First-principles data

Within HSE06, yttrium pentaphosphide (YP₅) in P2₁/m (+3% uniaxial strain along [100]) is found to have an atomic volume of 20.6 Å³ per atom.
Within PBEsol, AlAgF₆ in R3̄ is found to have an atomic volume of 11.9 Å³ per atom.
SrAg₂Ga₃ in P6/mmm was studied in PBEsol+D3(BJ), where its atomic volume equals 18.9 Å³ per atom.
Within HSE06+D3, Sb₄O₂S₂TeSe in P1̄ (P-1 order with 67% unlike pairs) is found to have an atomic volume of 24.1 Å³ per atom.
Within PET-OMat-S (machine-learned potential), CeRu₂P₂ in I4/mmm is found to have an atomic volume of 16.2 Å³ per atom.
Within WC, BaTaO₃ in Pm3̄m is found to have an atomic volume of 13.6 Å³ per atom.
Within PBEsol, cobalt(III) oxide (Co₂O₃) in Ia3̄ is found to have an atomic volume of 8.6 Å³ per atom.
hexagonal boron nitride (-1.5% biaxial strain in the (0001) plane) was studied in GFN1-xTB (tight binding), where its atomic volume equals 9.0 Å³ per atom. In the lab, unstrained BN (P63/mmc) shows a volume of 9.04 Å³/atom (diffraction).